Computed values

CsCl-type LaMg, -2% uniaxial strain along [001]; PBEsol (remark: without LO-TO splitting); highest-frequency Γ mode without LO–TO splitting: 205 cm^-1
wurtzite CdSe (P63mc); PET-OMAD-S (machine-learned potential) (remark: without LO-TO splitting); highest-frequency Γ mode without LO–TO splitting: 184 cm^-1
cubic Laves phase Be₂Ta; r2SCAN (remark: without LO-TO splitting); highest-frequency Γ mode without LO–TO splitting: 658 cm^-1
NiAs-type ScTe, -2.4% uniaxial strain along [0001]; PBEsol (remark: without LO-TO splitting); highest-frequency Γ mode without LO–TO splitting: 230 cm^-1
ordered AlP₀.₅Sb₀.₅ (P3m1, no. 156); PBEsol (remark: without LO-TO splitting); highest-frequency Γ mode without LO–TO splitting: 412 cm^-1
calcite-type CdCO₃; PBEsol (remark: without LO-TO splitting); highest-frequency Γ mode without LO–TO splitting: 1389 cm^-1 [expt.: highest zone-centre phonon = 1393 cm⁻¹ (powder, Raman at ambient conditions)]
moncheite (PtTe₂); PBEsol (remark: without LO-TO splitting); highest-frequency Γ mode without LO–TO splitting: 170 cm^-1
rocksalt SrSe (Fm3̄m, no. 225); LDA (remark: without LO-TO splitting); highest-frequency Γ mode without LO–TO splitting: 144 cm^-1 [expt.: zone-centre TO phonon = 141 cm⁻¹]
PbZn₂ (Fm3̄m, no. 225); LDA (remark: without LO-TO splitting); highest-frequency Γ mode without LO–TO splitting: 125 cm^-1
NbMo₂CN₂ (P3m1, no. 156); PET-OMat-S (machine-learned potential) (remark: without LO-TO splitting); highest-frequency Γ mode without LO–TO splitting: 695 cm^-1
ordered Hf₀.₅Zr₀.₅NbN₂ (P6̄m2, no. 187); r2SCAN (remark: without LO-TO splitting); highest-frequency Γ mode without LO–TO splitting: 643 cm^-1
TiSiCN (P4/mmm, no. 123); PBEsol (remark: without LO-TO splitting); highest-frequency Γ mode without LO–TO splitting: 634 cm^-1
NbTi₂C₂N (I4mm, no. 107); PET-OMat-S (machine-learned potential) (remark: without LO-TO splitting); highest-frequency Γ mode without LO–TO splitting: 643 cm^-1
RuCuAl2 (P4/mmm); PET-OMat-S (machine-learned potential) (remark: without LO-TO splitting); highest-frequency Γ mode without LO–TO splitting: 413 cm^-1
VTaN₂ (Imm2, no. 44); SevenNet-0 (machine-learned potential) (remark: without LO-TO splitting); highest-frequency Γ mode without LO–TO splitting: 471 cm^-1
ordered AlP₀.₇₅Sb₀.₂₅ (R3m, no. 160); PBEsol (remark: without LO-TO splitting); highest-frequency Γ mode without LO–TO splitting: 436 cm^-1
fluorite-type PtAl2 (Fm-3m); PBEsol (remark: without LO-TO splitting); highest-frequency Γ mode without LO–TO splitting: 299 cm^-1
InCuAu (F4̄3m, no. 216); PBEsol (remark: without LO-TO splitting); highest-frequency Γ mode without LO–TO splitting: 158 cm^-1
w-BN (P63mc); PET-OMAD-S (machine-learned potential) (remark: without LO-TO splitting); highest-frequency Γ mode without LO–TO splitting: 1132 cm^-1 [expt.: BN (hexagonal, AA' stacking, P63/mmc): highest zone-centre phonon = 1366 cm⁻¹ (Raman spectroscopy)]
Co₂LaB₂ (I4/mmm, no. 139), +3% uniaxial strain along [001], other dimensions held; CHGNet 0.3.0 (machine-learned potential) (remark: without LO-TO splitting); highest-frequency Γ mode without LO–TO splitting: 570 cm^-1
rocksalt TaC (Fm3̄m, no. 225), at 16 GPa; CHGNet 0.3.0 (machine-learned potential) (remark: without LO-TO splitting); highest-frequency Γ mode without LO–TO splitting: 287 cm^-1
Hf₂Ni₃S₂ (R3̄m, no. 166); PBEsol (remark: without LO-TO splitting); highest-frequency Γ mode without LO–TO splitting: 347 cm^-1
hcp Re; PET-OMAD-S (machine-learned potential) (remark: without LO-TO splitting); highest-frequency Γ mode without LO–TO splitting: 147 cm^-1
AuLaSb₂ (P4/nmm, no. 129); PET-OMAD-S (machine-learned potential) (remark: without LO-TO splitting); highest-frequency Γ mode without LO–TO splitting: 149 cm^-1
MoZrN₂ (P6̄m2, no. 187); r2SCAN (remark: without LO-TO splitting); highest-frequency Γ mode without LO–TO splitting: 595 cm^-1
ZnCdMgTe₃ (P3m1, no. 156); PBEsol (remark: without LO-TO splitting); highest-frequency Γ mode without LO–TO splitting: 266 cm^-1
B1 InN; PET-OMAD-S (machine-learned potential) (remark: without LO-TO splitting); highest-frequency Γ mode without LO–TO splitting: 296 cm^-1 [expt.: InN (F-43m): highest zone-centre phonon = 457 cm⁻¹ (film, Raman scattering)]
half-Heusler FeTaSb (F4̄3m, no. 216); TPSS (remark: without LO-TO splitting); highest-frequency Γ mode without LO–TO splitting: 279 cm^-1
fluorite-type Ga₂Au, +2.4% uniaxial strain along [001], other dimensions held; r2SCAN (remark: without LO-TO splitting); highest-frequency Γ mode without LO–TO splitting: 143 cm^-1
PdTe₂ (P3̄m1, no. 164), +2.4% biaxial strain in the (0001) plane, other dimensions held; PBEsol (remark: without LO-TO splitting); highest-frequency Γ mode without LO–TO splitting: 172 cm^-1
Ti₂CO (R3̄m, no. 166); r2SCAN (remark: without LO-TO splitting); highest-frequency Γ mode without LO–TO splitting: 688 cm^-1
AlB2-type TiB₂; PBEsol (remark: without LO-TO splitting); highest-frequency Γ mode without LO–TO splitting: 901 cm^-1